First-principles data

According to r²SCAN, ScGa$_2$Al$_2$N$_5$ (R3m, no. 160) (-1% biaxial strain parallel to (0001)) (remark: without LO-TO splitting) has a highest optical phonon frequency at Γ of 815 cm^-1.
At the PET-OMat-S (machine-learned potential) level, Ti$_2$GeSi$_2$ (Immm, no. 71) shows a lowest zone-center optical phonon frequency (negative if imaginary) of 108.1 cm^-1.
According to GGA-PBEsol, BaFeRhP$_2$ (I$\bar{4}$m2, no. 119) has a bulk modulus K of 99 GPa.
According to MS1, NiAl$_2$ (I4/mcm, no. 140) has a computed band gap of 0.0 eV.
According to optB86b-vdW, In$_4$GaPSb$_4$ (R3m, no. 160) (remark: doubtful: it includes the strain energy of another functional's geometry) has a heat of formation of -0.1 eV/atom.
According to PET-OMat-S (machine-learned potential), DyY$_2$Si$_6$ (R$\bar{3}$m, no. 166) has a V/N of 19 Å^3/atom.
At the r²SCAN level, LaHg$_3$Al (I4mm, no. 107) (-0.5% biaxial strain parallel to (001)) shows a V/N of 24 Å^3/atom.
At the GGA-PBEsol level, Sc$_2$CrMn$_2$Fe (C2/m, no. 12) (remark: doubtful) shows a longitudinal sound speed in the polycrystalline material of 6.030 km s⁻¹, an isotropic aggregate V$_S$ of 2.941 km s⁻¹ and a θ$_D$ from elastic constants of 412.0 K.
According to BLYP, In$_2$PbBi$_2$ (C2/m, no. 12) has a computed band gap of 0.0 eV.
According to vdW-DF-C09, Sc$_3$In$_2$GaN$_6$ (P3m1, no. 156) has a hole conductivity effective mass (directional harmonic mean) of 0.688 mₑ.
At the GGA-PBEsol level, Co$_2$HfSi$_2$ (I4/mmm, no. 139) (+1% biaxial strain parallel to (110)) shows a lowest zone-center optical phonon frequency (negative if imaginary) of 133.8 cm^-1.
According to HISS, Co$_5$Si (Amm2, no. 38) (remark: doubtful: the cell isn't fully relaxed) has a V/N of 12 Å^3/atom.
At the GFN1-xTB (tight binding) level, h-BN (P63/mmc) (-1.5% uniaxial strain along [1-100]) (remark: without LO-TO splitting) shows a highest optical phonon frequency at Γ of 1298 cm^-1. Experimentally, unstrained BN (hexagonal, AA' stacking, P63/mmc) has a highest zone-centre phonon of 1367 cm⁻¹ (infrared spectroscopy).
At the GGA-PBEsol level, Cs2K2Cd4AsP3 (Cm) shows a V/N of 30 Å^3/atom.
At the HISS level, Ti$_4$TaRu$_3$Al$_2$ (P4mm, no. 99) shows a density of states within about 0.2 eV of the Fermi energy of 0.745 states/eV per atom.
According to HSE, Ga$_5$P$_2$As$_2$Sb (R3m, no. 160) (+0.5% biaxial strain parallel to (10$\bar{1}$0)) has a computed direct band gap of 0.419 eV, a ΔE vs. the undeformed cell of 0.566 meV per atom and an average in-plane stress (σ$_{xx}$ + σ$_{yy}$)/2 (tensile > 0) of 0.795 GPa.